Computed values

Within vdW-DF-cx, Ba$_3$GeS$_5$ (space group Pnma, #62) is found to have a theoretical band gap of 2.04 eV. As measured, Ba3GeS5 (Pnma) has a band gap of 3.0 eV (orthorhombic, single crystal).
Within r2SCANh, Na$_2$ZnGe$_2$S$_6$ (space group Cc, #9) is found to have a theoretical band gap of 3.47 eV. In experiments on it, the band gap is 3.25 eV.
Within PBE0, orthorhombic SiSe$_2$ is found to have a theoretical band gap of 3.99 eV. Measurements on SiSe2 (phase not stated) find a band gap of 2.4 eV.
BiO(IO$_3$) (space group Pca2$_1$, #29) (geometry from r2SCAN plus rVV10 nonlocal correlation) was studied in r2SCAN with spin-orbit coupling, where its theoretical band gap equals 2.57 eV. Measurements on BiO(IO3) (Pca21) find an optical gap of 3.13 eV (orthorhombic, powder, 298 K, indirect, UV-vis diffuse reflectance).
Within r2SCANh, TlBiTe$_2$ (space group R$\bar{3}$m, #166) (geometry from r2SCAN plus rVV10 nonlocal correlation) is found to have a theoretical band gap of 0.87 eV.
Within HSEsol, baghdadite (Ca$_3$ZrSi$_2$O$_9$) is found to have a theoretical band gap of 6.36 eV.
Within B3LYP, CrCl$_3$ (space group C2/m, #12) (remark: it relaxed far from the starting structure) is found to have a theoretical band gap of 4.21 eV. As measured, it has an optical gap of 3.1 eV (monoclinic layered, optical transmission).
Ga$_4$SnSe$_7$ (space group Pc, #7) (geometry from r2SCAN plus rVV10 nonlocal correlation) was studied in DD-r2SCANH with spin-orbit coupling, where its theoretical band gap equals 2.93 eV. In the lab, Ga4SnSe7 (Pc) shows a band gap of 2.55 eV.
Within DFT (r2SCAN), BaSrTi$_2$O$_6$ (space group Fm$\bar{3}$m, #225) is found to have a theoretical band gap of 2.21 eV. Experiment gives Ba0.5Sr0.5TiO3 (alloy, Pm-3m) an optical gap of 3.2 eV (film, spin-coated at 8000 rpm on Si(100), annealed 850 C, reflectance Tauc plot).
Within DFT-PBE, LiH (space group Fm$\bar{3}$m, #225) is found to have a theoretical band gap of 2.98 eV.
Within G₀W₀@r2SCAN, Ba$_2$B$_6$O$_9$(OH)$_4$ (space group P2$_1$, #4) (r²SCAN-relaxed geometry) is found to have a theoretical band gap of 8.69 eV.
PrLuSe$_3$ (space group Cmcm, #63) (geometry from r2SCAN plus rVV10 nonlocal correlation) was studied in B3LYP (remark: 4f levels left out), where its theoretical band gap equals 1.57 eV. Measurements on it find an optical gap of 1.56 eV (at an unstated temperature, by diffuse reflectance).
Within r2SCAN0, Li$_2$TiGeO$_5$ (space group P4/nmm, #129) is found to have a theoretical band gap of 6.77 eV.
Within G₀W₀@r2SCAN+U with spin-orbit coupling, rutile-type MnF$_2$ (geometry optimized at the r²SCAN+U level) is found to have a theoretical band gap of 6.54 eV. When it is measured, the band gap is 9.0 eV (rutile).
Within DD-r2SCANH with spin-orbit coupling, AlSb (space group F$\bar{4}$3m, #216) (geometry from r2SCAN plus rVV10 nonlocal correlation) is found to have a theoretical band gap of 1.68 eV. Experiment gives AlSb (F-43m) a band gap of 1.6 eV (zincblende, 0 K).
Tl$_3$AsS$_4$ (space group Pnma, #62) was studied in HSEsol, where its theoretical band gap equals 2.22 eV. As measured, it has a band gap of 1.8 eV.